Simulation summary

- Al6AsP3Sb2 (P3m1), at the lattice parameters of Ga6P3AsSb2: r²SCAN G_Hill 42.69 GPa, Hill-averaged Young's modulus 107.9 GPa, elastic modulus C11 139.7 GPa, elastic modulus C12 46.31 GPa, elastic modulus C13 39.78 GPa
- CdCs2Pb (Cmcm): GGA-PBEsol G_Hill 4.74 GPa, Hill-averaged Young's modulus 12.45 GPa, polycrystalline Poisson's ratio ν (Hill average) 0.314, longitudinal sound velocity vl (polycrystalline) 1.807 km s⁻¹, transverse acoustic velocity vT in polycrystalline form 0.941 km s⁻¹
- Ir2LaSiSn (I4mm): PET-OMat-S (machine-learned potential) G_Hill 70.62 GPa, Hill-averaged Young's modulus 177.0 GPa, elastic modulus C11 218.9 GPa, elastic modulus C12 102.0 GPa, elastic modulus C13 72.12 GPa, elastic modulus C33 165.1 GPa
- Ge2MoSi2Ti (F222): PET-OMat-S (machine-learned potential) G_Hill 112.1 GPa, Hill-averaged Young's modulus 272.3 GPa, polycrystalline Poisson's ratio ν (Hill average) 0.215, longitudinal sound velocity vl (polycrystalline) 6.891 km s⁻¹, transverse acoustic velocity vT in polycrystalline form 4.152 km s⁻¹, Debye temperature derived from elastic moduli 558.0 K
- Al4InN7Sc2 (R3m): PET-MAD-S 1.6 (machine-learned potential) G_Hill 73.06 GPa, Hill-averaged Young's modulus 192.1 GPa, elastic modulus C11 305.1 GPa, elastic modulus C12 110.6 GPa, elastic modulus C13 87.03 GPa, elastic modulus C33 377.0 GPa
- wurtzite InAs (P63mc): PET-OMat-S+D3(BJ) (machine-learned potential) G_Hill 24.62 GPa, Hill-averaged Young's modulus 63.91 GPa, elastic modulus C11 87.18 GPa, elastic modulus C12 40.79 GPa, elastic modulus C13 28.15 GPa, elastic modulus C33 105.5 GPa; vs measured: InAs (F-43m): shear modulus 29.5 GPa (isotropic average of measured elastic constants), Young's modulus 74 GPa
- F6TlU (R-3): GGA-PBEsol G_Hill 6.58 GPa, Hill-averaged Young's modulus 16.93 GPa, elastic modulus C11 29.32 GPa, elastic modulus C12 11.82 GPa, elastic modulus C13 4.98 GPa, elastic modulus C33 20.74 GPa
- MoNi3 (R-3m), on the lattice of MoPd3: MACE-MPA-0 (machine-learned potential) G_Hill 20.51 GPa, Hill-averaged Young's modulus 48.56 GPa, elastic modulus C11 74.38 GPa, elastic modulus C12 35.82 GPa, elastic modulus C13 0.69 GPa, elastic modulus C33 36.56 GPa